First-principles data

At the r2SCAN level, MgZnO2 (space group R-3m) (uniaxially strained by +1.6% along [0001], zero transverse strain) shows a total energy per atom referenced to zero strain of 2.552 meV atom⁻¹ and a longitudinal stress in uniaxial tension (+) or compression (−) of 5.499 GPa.

According to PBEsol, Al3Zr (space group P4/mmm) has a mean atomic volume of 17.7 Å³ per atom. When Al3Zr (I4/mmm) is measured, the volume is 17.28 Å³/atom (diffraction).

At the MS-PBEl level, Ti4FeZn (space group P4/mmm) shows a mean atomic volume of 15.2 Å³ per atom.

At the r2SCAN level, CaH2 (space group Fm-3m) shows a polycrystalline transverse sound velocity of 4.415 km s⁻¹ and a Debye temperature ΘD from the average sound velocity of 612.9 K.

According to PBEsol, cubic Na3Sb has a highest Gamma-point phonon wavenumber of the calculated cell of 188.9 cm^-1.

According to PET-OMAD-S (machine-learned potential), CaMgS2 (space group P4/mmm) has a lowest ω_opt(Γ) (< 0 if imaginary) of 112.7 cm^-1.

According to PET-MAD-S 1.6 (machine-learned potential), TiW2Ru (space group Immm) has a bulk modulus B of 217 GPa.

According to HSE06+D3, tungstenite (WS2) (space group P63/mmc) (+1.12% shear deformation between [11-20] and [0001]) (remark: without LO-TO splitting) has a maximum zone-center phonon frequency (no LO-TO splitting) of 460 cm^-1. As measured, WS2 (P63/mmc) has a highest zone-centre phonon of 438 cm⁻¹ (at 300 K, by infrared reflectance, on a pressed pellet).